Computed values

Mo5Ti4 (space group Fmmm) / DFT-PBEsol / average volume per atom: 15.5 Å³/atom
Bi3SbSi6S18 (space group P3) / DFT-PBEsol / average volume per atom: 25.6 Å³/atom
Nb2RhAl3 (space group P63/mmc) / MS1 / average volume per atom: 15.4 Å³/atom
NiPd2VGe2 (space group P-4m2) / DFT-PBEsol / average volume per atom: 14.1 Å³/atom
RbNbO3 (space group R3m) / DFT-PBEsol / average volume per atom: 13.4 Å³/atom; vs lab value: RbNbO3 (P-1): volume = 17.27 Å³/atom (diffraction)
L21 InCo2Fe / DFT-r2SCAN / average volume per atom: 13.1 Å³/atom; vs lab value: volume = 11.67 Å³/atom (diffraction)
Mg8RuRh3Ir2Au2 (space group Pm) / DFT-PBEsol / average volume per atom: 15.1 Å³/atom
MnTiHfBa3O9 (space group P3m1) / rMS-RPBEl / average volume per atom: 13.2 Å³/atom
BiCaO2I (space group Cmcm) / DFT-PBEsol / average volume per atom: 21.0 Å³/atom
Mo4TiS8Se2 (space group Cm) / r²SCAN+D3(BJ) / average volume per atom: 18.5 Å³/atom
LaRhSi2 (space group P21/m) / DFT-r2SCAN / average volume per atom: 19.1 Å³/atom
GaK3H6 (space group Fm-3m) / DFT-PBEsol / average volume per atom: 15.0 Å³/atom